Computed values

When BiGaPSb (space group Pmm2, No. 25) is calculated with PET-OMAD-S (machine-learned potential) (remark: without LO-TO splitting), the maximum zone-center phonon frequency (no LO-TO splitting) is 295 1/cm.

Measurements on Ga0.25Al0.75N (alloy, wurtzite, P63mc) find a band gap of 5.25 eV (film, 300 K, deep-UV photoluminescence). When ordered Ga0.25Al0.75N (space group P-43m, No. 215) is calculated with r2SCAN0, the calculated lowest direct bandgap is 5.761 eV.

We ran PET-OMat-S (machine-learned potential) on Ba2SnTiO6 (space group P4/mmm) (-0.5% biaxial strain in the (110) plane) and found that its strain-induced change in total energy is 0.684 meV per atom and its mean in-plane normal stress in the tension-positive convention is -1.591 GPa.

We ran HSE06@PBE on an ultrathin sheet of ordered W0.5Mo0.5O3 (ε = +2.4% along the shortest lattice translation, zero transverse strain) (remark: doubtful) and found that its CBM depth below vacuum is 6.5 eV.

We ran EAM (force field) on L10 AuPd and found that its modulus of rigidity (Hill average) is 37.72 GPa, its VRH-averaged elastic modulus E is 105.7 GPa, its elastic stiffness constant C11 is 240.9 GPa, its elastic stiffness constant C12 is 130.7 GPa, its elastic stiffness constant C13 is 163.4 GPa and its elastic stiffness constant C33 is 200.1 GPa.

When spinel CdY2S4 (space group Fd-3m) is calculated with optB88-vdW, the formation energy per atom is -1.9 eV per atom.

When KFeZr2F11 (space group C2/m, No. 12) is calculated with PBE+U, the V/N is 16 Å^3/atom.

When Li2TaNbO6 (space group R-3, No. 148) (uniaxially strained by +0.5% along [11-20]) is calculated with revPBE, the calculated lowest direct bandgap is 2.984 eV.